Zn-Ga-Al compound Zn₂Ga₂Al₃ (No. 2), Va_Al× defect (next to 6 Al, 3 Ga and 3 Zn), 28-atom cell | PBEsol | mean outward shift of the defect site's first shell of neighbours -0.069 Å | largest shift of a host atom 0.144 Å
cesium bromide (CsBr) (No. 194) | PBEsol | energy of formation -1.89 eV per atom [measured: CsBr (CsCl type, Pm-3m): formation enthalpy = -408.8 kJ/mol (298 K)]
Mg-Sc-Zn compound MgSc₂Zn (No. 99), Va_Mg× defect, 32-atom cell, from the pure elements | r2SCAN | defect formation energy 1.83 eV
Fe2Co2Ge (R-3m), (0001) surface, 8.2 Å film | HSE06 | work function 3.69 eV
barium niobium arsenide (BaNbAs) (No. 129), Va_As× defect, 48-atom cell | HISS | density of states within about 0.4 eV of the Fermi level 0.410 states/eV per atom
Pb₂SeTe (No. 141), (110) face, 8.9 Å film | HSE06 | electron affinity 3.54 eV
terbium scandium germanide (TbScGe) (No. 139), (001) face, 7.7 Å film | r2SCAN | work function 2.33 eV
Ca2RhIr3Sn4 (P-4m2), neutral Sn vacancy (site 2 of 3), 30-atom cell, from the pure elements | PBEsol | defect formation energy 2.63 eV
RbNaPtAs2 (Cmcm), Si substituting for As, 1 in 16 | r2SCAN | substitution energy 0.72 eV
Ga₇N₃As₄ (No. 146) | B3LYP | calculated widest gap near the Fermi level 1.575 eV | calculated gap between filled and empty levels 1.575 eV
Ba₇Sb₄O (No. 12), (001) face, 9.7 Å film | HSE06 | calculated smallest direct gap 1.675 eV
HfTi₇C₂N₂ (No. 25), N_C× defect (site 1 of 2), 36-atom cell | r2SCAN | mean outward shift of the defect site's first shell of neighbours -0.022 Å | largest shift of a host atom 0.033 Å
Fe2Al (P-3m1) | MACE-MPA-0 (machine-learned potential) | volume 12.4 Å³ per atom
TaNbCAs (No. 187), Ga_As defect (next to 6 Nb), 1 in 8 | r²SCAN+rVV10 | substitution energy 0.77 eV
Nb-Pt-Ni compound NbPt₆Ni₂ (No. 12), (001) face, 11.5 Å film | WC | calculated band gap 0.00 eV
Sr₃SeTe₂ (No. 71), (100) face, 9.1 Å film | HSEsol | ionization potential 4.77 eV
CsErS2 (R-3m), (11-20) surface, 8.1 Å film | PBEsol | mean distance to the nearest neighbour 2.809 Å | distance between the film's outermost nuclei 6.829 Å | shortest distance between two atoms 2.555 Å
Ga₆Te₃Se₂S (No. 8), S_Se× defect (site 1 of 2), 36-atom cell, from the pure elements | SevenNet-0+D3(BJ) (machine-learned potential) | defect formation energy -0.27 eV
lutetium vanadium oxide (LuVO₄) (No. 15) | PBEsol+U | calculated widest gap near the Fermi level 3.003 eV | calculated gap between filled and empty levels 3.003 eV [measured: LuVO4 (I41/amd): band gap = 3.87 eV (luminescence excitation spectra)]
Mg-Pd-Cu compound MgPd₃Cu₂ (No. 164), (101̄0) face, 3.7 Å film | HSE06 | calculated band gap 0.00 eV
tantalum nickel platinum silicide (Ta₄NiPt₃Si₄) (No. 215) | r2SCAN | calculated band gap 0.00 eV
Cu3SbS4 (Pmn21), Ru substituting for Sb, 1 in 4 | HSE06 | substitution energy 0.71 eV
WMo14Al (P4/mmm) | r2SCAN | lattice constant a 6.292 Å | lattice constant c 6.295 Å
barium strontium oxide (BaSr₄O₅) (No. 12) | r²SCAN+D4 | calculated widest gap near the Fermi level 3.404 eV | calculated gap between filled and empty levels 3.404 eV